BaLa2Hg3 in P4/mmm / r2SCAN+D3(BJ) / formation energy: -0.59 eV per atom
PbCuAgSiTe4 in I-4, #82 / DFT-PBEsol / formation energy: -0.05 eV per atom
GaNi2Cu2Zr in Imm2, #44, -0.5% isotropic strain within the (001) plane / DFT-PBEsol / lowest optical phonon at the zone centre (negative if imaginary): 68.59 cm⁻¹
HgSnSe2 in P4/mmm / DFT-PBEsol / computed band gap: 0.00 eV
black P in Cmce / r2SCAN+D3(BJ) / lattice constant a: 3.296 Å / lattice constant b: 10.61 Å / lattice constant c: 4.443 Å / density: 2.648 g/cm³ / mean distance to the nearest neighbour: 2.208 Å / shortest distance from P to its first shell of neighbours: 2.208 Å; vs experimental value: a = 3.313, b = 10.473, c = 4.374 Å (orthorhombic black phosphorus (A17), neutron powder diffraction, on the paper's own axes), density = 2.7 g/cm³ (black, 293 K)
ordered ZnS0.5Se0.25Te0.25 in P-4m2, #115 / PET-MAD-S 1.6 (machine-learned potential) (remark: without LO-TO splitting) / highest zone-center phonon: 311 cm⁻¹
SnCs2Cl4Br2 in I4/mmm, #139 / DFT-PBEsol (remark: without LO-TO splitting) / highest zone-center phonon: 285 cm⁻¹
HfFe4Pd in F-43m, +4.5% shear strain between [110] and [001] / DFT-PBEsol (remark: without LO-TO splitting) / highest zone-center phonon: 376 cm⁻¹
W3V2Ta in Amm2, #38 / PET-OMAD-S (machine-learned potential) / volume: 15.1 Å³ per atom
B2S2Te9 in C2 / rVV10 / formation energy: 0.23 eV per atom
AgYNa2I5Br in P1, #1 / MACE-MPA-0 (machine-learned potential) / bulk modulus: 9 GPa
ZnO in F-43m, -2.4% uniaxial strain along [110], other dimensions held / Tersoff (force field) / energy relative to the unstrained cell: 5.192 meV/atom / uniaxial stress, positive in tension: -6.138 GPa